As measured, unstrained Cu (Fm-3m) has a volume of 11.81 Å³/atom (diffraction). We ran PET-OMat-S (machine-learned potential) on 4H-copper (ε_[11-20] = +1.5%, uniaxial) and found that its mean atomic volume is 12 A^3/atom. Experiment gives unstrained GeTe (Fm-3m) a volume of 26.81 Å³/atom (diffraction). We ran GGA-PBE on beta-germanium monotelluride ((001) biaxial strain, ε = +1.5%) and found that its mean atomic volume is 28 A^3/atom. When unstrained NdS (Fm-3m) is measured, the volume is 22.92 Å³/atom (diffraction). When NdS in Fm-3m (-2.4% uniaxial strain along [001]) is calculated with SCAN, the mean atomic volume is 24 A^3/atom. As measured, Ni (Fm-3m) has a volume of 10.94 Å³/atom (diffraction). When hcp nickel in P6_3/mmc is calculated with r²SCAN+rVV10, the mean atomic volume is 10 A^3/atom.